Calculations on CaNi4O8 in R-3m, no. 166 (-1% uniaxial deformation along [0001]) with PBEsol+SOC yield a magnetic moment of 0.14 Bohr magnetons per atom. With BEEF-vdW, we obtain for CsBaCl3 in P4/mbm, no. 127 a frequency of the highest optical mode at Γ in the computed cell of 210.6 cm-1. With PET-MAD-S 1.6 (machine-learned potential), we obtain for BaCu2Si in P63/mmc, no. 194 an elastic stiffness constant C44 of 14.40 GPa and a ν_VRH of 0.304. Calculations on CoWN2 in P63mc with DFT (PBEsol) (remark: not the ground state) yield a formation enthalpy of -0.23 eV atom⁻¹. With r2SCAN meta-GGA, we obtain for MoRh in P21/m (on the lattice of TaRh) a nearest-neighbor distance averaged over all atoms of 2.667 Å and a mean Mo-site bond distance (CN = 12) of 2.822 Å. With DFT (PBEsol), we obtain for W2TaMo3 in Cmm2 (remark: without LO-TO splitting) a highest optical phonon frequency at Γ of 252 cm-1. With DFT (PBEsol), we obtain for V2Al2Zn in P-1, no. 2 a near-Fermi-level density of states (DOS, window half-width ≈ 0.4 eV) of 0.728 states/eV per atom and a frequency of the highest optical mode at Γ in the computed cell of 346.6 cm-1. With r2SCAN50, we obtain for ordered In0.75Ga0.25P0.75As0.25 in Pm, no. 6 (-1.5% equibiaxial strain in (001)) a calculated minimum direct energy gap of 3.526 eV. With r2SCAN meta-GGA, we obtain for AuO in I41/a, no. 88 a calculated minimum direct energy gap of 0.817 eV. Calculations on TlHHfF6 in P1 with DFT (PBEsol) yield a wavenumber of the lowest-lying optical phonon at the Brillouin zone centre (negative if imaginary) of 26.37 cm-1, an ε_∞ (isotropic average) of 2.241 and a directionally averaged long-wavelength refractive index of 1.497. Calculations on Pd5Au in P4/mmm with r2SCAN meta-GGA yield a volume per atom of 15.3 A^3/atom. Calculations on ordered Al0.75Ga0.25O in C2, no. 5 with DFT (PBEsol) (remark: doubtful) yield an electron band mass of 0.86 m_e. With DFT (PBEsol), we obtain for ordered BeZnTe0.5S1.5 in Cm, no. 8 an ε_∞ (isotropic average) of 6.519 and a directionally averaged long-wavelength refractive index of 2.553. With r2SCAN meta-GGA, we obtain for fluorite cerium(IV) oxide (+2% equibiaxial strain in (001)) a wavenumber of the lowest-lying optical phonon at the Brillouin zone centre (negative if imaginary) of 246.0 cm-1, an average κ_L at room temperature of 9.503 W m-1 K-1, a κ_lat ⊥ c at room temperature of 9.336 W m-1 K-1, a κ_L along the c axis at room temperature of 9.838 W m-1 K-1 and a mean κ_lat of the monoisotopic crystal at room temperature of 9.512 W m-1 K-1. Measurements on unstrained CeO2 (Fm-3m) find a thermal conductivity of 14.1 W/(m K) (polycrystal, 95% dense, 295 K) and a thermal conductivity of 12.1 W/(m K) (ceramic, 99+% pure, density 7.0 g/cm3). Measurements on unstrained CeO2 (cubic, Fm-3m) find a thermal conductivity of 12.1 W/(m K). With r2SCAN+D3(BJ), we obtain for zinc tantalate (ZnTa2O6) in C2/m, no. 12 a calculated bandgap of 4.43 eV. As measured, ZnTa2O6 (Pbcn) has a band gap of 4.36 eV. Calculations on Rh10SnPb in C2/m, no. 12 (-2% uniaxial deformation along [100]) with PET-OMat-S (machine-learned potential) (remark: without LO-TO splitting) yield a highest optical phonon frequency at Γ of 219 cm-1.